| compound | space group | method | remark | result | measured |
|---|---|---|---|---|---|
| SnAu | P2_1/m | PET-MAD-S 1.6 (machine-learned potential) | - | volume per atom 22.3 Å³/atom | SnAu (P63/mmc): volume = 22.35 Å³/atom (diffraction) |
| Ge2AlTaO6 | Pmm2 | DFT-PBEsol | - | theoretical density 6.374 g/cm3; average nearest-neighbor distance 1.890 Å; a-axis lattice constant 3.787 Å; b-axis length 7.638 Å; unit-cell parameter c 4.046 Å; mean bond length between the Ge site and its 12 nearest neighbours 2.709 Å | - |
| ordered CuIn0.5Ga0.5O2 | C2/m | PET-OMAD-S (machine-learned potential) | - | lowest zone-center optical phonon frequency (negative if imaginary) 78.00 1/cm; mean κ_lat (T = 300 K) 12.10 W m-1 K-1; mean phonon thermal conductivity κph at 300 K, excluding phonon-isotope scattering 12.20 W m-1 K-1 | - |
| ordered K0.5Na0.5AuSe | Amm2 | MACE-MPA-0+D3(BJ) (machine-learned potential) | doubtful: it relaxed to a cell whose proportions differ from the given one's by over 8% | ΔEf -0.63 eV atom⁻¹ | - |